PBEsol predicts that PbSr3S4 (space group P4/mmm) (same cell size and shape as BaSr3S4) (remark: doubtful: two programs disagree under PBEsol) has a minimum optical phonon frequency ω_min at the Γ point (imaginary modes negative) of -49.69 cm⁻¹.
HISS predicts that TaCoRh2 (space group P4/mmm) has a minimum optical phonon frequency ω_min at the Γ point (imaginary modes negative) of 137.1 cm⁻¹.
PET-OMat-S (machine-learned potential) predicts that RbIO3 (rubidium iodate) (space group Pmn21) has a volume of 19.8 Å³ per atom. As measured, RbIO3 (Pm-3m) has a volume of 18.47 Å³/atom (diffraction).
PBEsol+DMFT gives MnNi (space group P-6m2) (remark: not the ground state) a maximum PM-phase persistent d-shell moment of 1.430 μB, a largest equal-time local magnetic moment of any d shell of 2.459 μB and a quasiparticle mass enhancement factor m*/m_b of 2.435.
r2SCAN predicts that ScHf5 (space group P-62m) has a volume of 22.5 Å³ per atom.
PET-OMat-S (machine-learned potential) predicts that CuAl (space group Pm-3m) (biaxially strained by +1.6% in the (001) plane) has a minimum optical phonon frequency ω_min at the Γ point (imaginary modes negative) of 242.8 cm⁻¹.
r²SCAN+SOC gives HfAu2Cu (space group P4/mmm) a near-Fermi-level density of states (DOS, window half-width ≈ 0.2 eV) of 0.611 states/eV per atom.
LDA gives CaGeN (space group P4/nmm) (+2% axial strain in the [001] direction) a near-Fermi-level density of states (DOS, window half-width ≈ 0.2 eV) of 0.179 states/eV per atom.
PBEsol predicts that Ag2ZnSiTe4 (space group I-4) has an effective mass of electrons of 0.07 m_e.
PET-MAD-S 1.6+D3(BJ) (machine-learned potential) predicts that InGa5P3Sb3 (space group P3m1) (P = 1 GPa) has a minimum optical phonon frequency ω_min at the Γ point (imaginary modes negative) of 26.57 cm⁻¹.
optB88-vdW gives YLu2F3Br6 (space group C2/m) (-0.5% axial strain in the [001] direction) a strain energy per atom of 0.073 meV atom⁻¹ and a σ (uniaxial, tension positive) of -0.175 GPa.
HSE06 gives Ta3Nb3C4 (space group Amm2) a volume of 11.9 Å³ per atom.
r2SCAN predicts that Ir3CuAl4 (space group P4/mmm) has a volume of 13.3 Å³ per atom.
r2SCAN predicts that CaSn4 (space group I4/mmm) has a ρλ product along [001] of 11.03 10⁻¹⁶ Ω m².
r2SCAN predicts that Li2SiSe3 (space group Cc) (same cell size and shape as Li2SiS3) has a low-frequency dielectric constant of 6.8.
PBEsol predicts that HfAgGa (space group P-6m2) has a near-Fermi-level density of states (DOS, window half-width ≈ 0.2 eV) of 0.552 states/eV per atom, an average v_F of 4.621 10⁵ m/s, a Voigt–Reuss–Hill shear modulus of 65.34 GPa, an E_Hill of 168.1 GPa, an elastic constant C11 of 234.1 GPa and an elastic constant C12 of 94.61 GPa.